Simulation summary

crystal  symmetry  case  method  remark  cell volume per atom [Å^3/atom]  experimental value
W3MoIr2Cu2  Pm  -1.5% biaxial strain in the (010) plane  SevenNet-l3i5 (machine-learned potential)  -  14.4  -
Al3InN4  Pm-3m  -  DFT-r2SCAN  -  9.6  -
wurtzite ZnS  -  (0001) biaxial strain, ε = -1%  PBEsol+D3(BJ)  -  18.4  unstrained ZnS (P63mc): volume 19.81 Å³/atom (diffraction)
IrPt2NiSi4  Pm  -  DFT-PBE  -  14.4  -
CSiO4  P-3m1  -  MACE-MPA-0 (machine-learned potential)  -  13.8  -
orthorhombic Ba2SiO4  Pnma  -  DFT-PBEsol  -  15.6  volume 15.84 Å³/atom (diffraction)
In4Al2As5Sb  Cm  +1% biaxial strain in the (100) plane  PET-OMAD-S (machine-learned potential)  -  27.7  -
hexagonal MoP  -  (0001) biaxial strain, ε = -1.6%  WC  -  14.0  unstrained MoP (P-6m2): volume 14.35 Å³/atom (diffraction)
Cd3Zn3SSe5  P3m1  -  PET-OMAD-S (machine-learned potential)  -  24.6  -
Ge4SnC3  P3m1  (0001) biaxial strain, ε = +1%  DFT (LDA)  -  15.2  -
wurtzite SnC  P63mc  -  DFT-PBE  -  16.4  -
ordered TiSi0.75Ge0.25  P2/m  -  DFT-PBE  -  15.1  -
VW2MoS8  P3m1  at 1 GPa  PBE+D3(BJ)  -  16.8  -
ordered Ge0.5Sn2.5N4  F-43m  [001] axis strained uniaxially by +3%  DFT-PBEsol  -  12.8  -
Nb3WNi4Si4  Pm  -  DFT-PBEsol  -  13.0  -
B2 VRu  -  -  DFT-r2SCAN  -  13.6  volume 13.37 Å³/atom (diffraction)
InIO3  P63  -  DFT-PBE  doubtful  16.4  -
Nd2Sc2Mn4Ge7  Fmm2  -  DFT-PBE  -  17.7  -
TiTaRuAl  F-43m  at 2 GPa  optB86b-vdW  -  15.5  -
ordered Cd0.5Zn0.5O  P3m1  at 20 GPa  DFT (LDA)  -  11.9  -
NiAgCuIn  Pmmm  -  vdW-DF-cx  -  14.7  -
Na4CuPdF8  P-1  -  DFT-PBEsol  -  12.8  -
ordered Sn0.25Si0.25Ge0.5  P63mc  -  DFT-PBEsol  -  24.9  -
B2 ErZn  Pm-3m  [110] axis strained uniaxially by -1%  r2SCAN+D4  -  21.5  -